Calculated properties

formula, symmetry, system, measured, functional, remark, result
Zr4C3N, #221, -, -, PBE, -, N(E) within ~0.2 eV of EF 0.199 states/eV per atom; Voigt–Reuss–Hill shear modulus 173.3 GPa; VRH Young's modulus 415.7 GPa; elastic stiffness coefficient c11 482.8 GPa; elastic stiffness coefficient c12 104.5 GPa; elastic stiffness coefficient c44 163.4 GPa
ordered Ba0.5Sr0.5Gd2O4, #26, -, -, PBE+U, -, maximum site-projected spin moment 6.840 μ_B
ordered Ge0.75Si0.25O2, #5, "biaxial ε∥ = -1.6%, (010) plane", -, PET-MAD-S 1.6+D3(BJ) (machine-learned potential), -, strain energy per atom 1.074 meV/atom; average of the two in-plane principal stresses (tension taken as positive) -0.766 GPa
TiMoN2, #194, "biaxial ε∥ = -2%, (0001) plane", -, PET-OMAD-S (machine-learned potential), -, strain energy per atom 16.20 meV/atom; average of the two in-plane principal stresses (tension taken as positive) -14.20 GPa
pyrite PdSe2, -, -, -, PBE, -, N(E) within ~0.4 eV of EF 0.565 states/eV per atom
ZrTe, #187, "biaxial ε∥ = -0.75%, (0001) plane", -, PBE, without LO-TO splitting, highest optical phonon frequency at Γ 201 cm-1
FeB2, Pnma, -, -, PBEsol, -, calculated direct band gap 0.629 eV
Pt3Cu3Al2, R-3m, -, -, r2SCAN, -, volume per atom 13.5 Å³ per atom
antiperovskite Ca3PbO, -, -, volume 22.77 Å³/atom (diffraction), CHGNet 0.3.0 (machine-learned potential), -, volume per atom 23.4 Å³ per atom
CuGa5Se8, F-43m, -, -, PBEsol, -, E_f -0.44 eV per atom
LaGaSc2O6, R3, -3.6% biaxial strain in the (10-10) plane, -, PET-OMAD-S+D3(BJ) (machine-learned potential), -, volume per atom 11.5 Å³ per atom
TaTi2N3, #155, -, -, PBEsol, -, volume per atom 9.9 Å³ per atom